Computed values

PBE run on Nb2AsP3 (space group Cm), under uniaxial strain of -2.25% in the [001] direction, other dimensions fixed finished: average nearest-neighbor distance ⟨dNN⟩ = 2.497 Å, smallest first-neighbour distance of phosphorus = 2.319 Å, longest center-to-vertex distance in the P coordination polyhedron = 2.984 Å
vdW-DF-cx run on BiAsSe2 (space group P3m1) finished: formation energy = -0.22 eV per atom
rev-vdW-DF2 run on Ag2Co2AlGaO6 (space group Pmm2), no spin (remark: doubtful: it includes the strain energy of another functional's geometry) finished: total energy with respect to the ferromagnetically initialised solution = 279.3 meV per Co atom
PBEsol run on YSc2N3 (space group C2/m), in the Sc2InN3 lattice finished: density of electronic states g(E) within roughly 0.4 eV on either side of the Fermi level = 0.047 states/eV per atom
r²SCAN+SOC run on Ni3CoGe2Si2 (space group Pm), sheared by +4.5% between the [001] and [010] axes finished: density of electronic states g(E) within roughly 0.2 eV on either side of the Fermi level = 0.270 states/eV per atom
PBE run on HfTi2NbN4 (space group P2/m), +1.5% shear strain between [100] and [010] finished: average nearest-neighbor distance ⟨dNN⟩ = 2.159 Å, smallest first-neighbour distance of hafnium = 2.209 Å, longest center-to-vertex distance in the Hf coordination polyhedron = 2.222 Å
PBE run on Nb2AlC MAX phase (space group P63/mmc) finished: volume = 14.6 Å³ per atom
PET-OMat-S (machine-learned potential) run on Al2GaB2N5 (space group R3m) (remark: without LO-TO splitting) finished: ω_max(Γ) = 1149 1/cm
B3LYP run on 2H-GaP finished: calculated direct gap Eg,dir = 2.659 eV [experiment: GaP (P63mc): band gap 2.19 eV (nanostructure, film, 10 K, photoluminescence excitation)]
r²SCAN run on Co8GeSi3 (space group Pm) finished: calculated energy gap = 0.00 eV
MACE-MPA-0 (machine-learned potential) run on V3Te4 (space group P63/m) (remark: doubtful: it relaxed to a cell whose proportions differ from the given one's by over 8%) finished: volume = 25.5 Å³ per atom [experiment: V3Te4 (C2/m): volume 22.29 Å³/atom (diffraction)]
MACE-MPA-0 (machine-learned potential) run on GaTlPAs (space group Pmm2) finished: formation energy = -0.08 eV per atom
r²SCAN run on TiSi2-type TiGe2, (001) plane strained biaxially by -0.75% finished: longest center-to-vertex distance in the Ge coordination polyhedron = 2.886 Å, out-of-plane strain normal to (001) = 0.353 %
HSE06@PBE run on Hg4GeS6 (space group Cc), (001) plane strained biaxially by +0.75% finished: calculated direct gap Eg,dir = 1.096 eV
PBE run on Sr2HfRuO6 (space group P4/mmm), -0.8% biaxial strain in the (100) plane finished: length of lattice vector c = 4.024 Å, ρ_calc = 6.955 g/cc, average nearest-neighbor distance ⟨dNN⟩ = 2.166 Å, smallest first-neighbour distance of strontium = 2.838 Å, longest center-to-vertex distance in the Sr coordination polyhedron = 2.879 Å, out-of-plane strain normal to (100) = 0.610 %
r²SCAN0 run on GaBSb2 (space group P-4m2) finished: calculated direct gap Eg,dir = 1.175 eV